Formula & Symmetry & System & measured & Functional & Remark & Result \\
\hline
ordered GeSe0.5Te0.5 & P21/m & applied [100]–[010] shear of +3.38% & - & HSE06@PBE & doubtful: the k-points may have missed a band edge, or a crossing of bands & calculated smallest direct gap 0.468 eV \\
ordered Y3Sc0.5In0.5N4 & P2/m & ε_biax = -1.5% in the (100) plane & - & PBEsol & - & volume 13.4 Å³/atom \\
L10 PtFe & P4/mmm & - & - & PBEsol+DMFT & not the ground state & largest lasting moment of a d shell in the paramagnet 2.540 μB; largest instantaneous moment of a d shell 2.785 μB \\
KPN2 & Fd-3m & - & - & PBEsol & doubtful & hole mass (harmonic mean over directions) 0.707 m_e \\
CClN & I4mm & - & CClN (Pmmn): volume = 21.63 Å³/atom (diffraction) & rVV10 & - & volume 22.5 Å³/atom \\
HfWO5 & C2/m & +1% strain applied along the [001] axis & - & r²SCAN & - & longest distance from O to its first shell of neighbours 2.263 Å; mean transverse strain -0.413 % \\
LiBrF6 & R-3m & - & - & PBEsol & - & mean electron effective mass 2.62 m_e \\
Fe7Ge & Fm-3m & - & - & SevenNet-l3i5 (machine-learned potential) & - & bulk modulus 161 GPa \\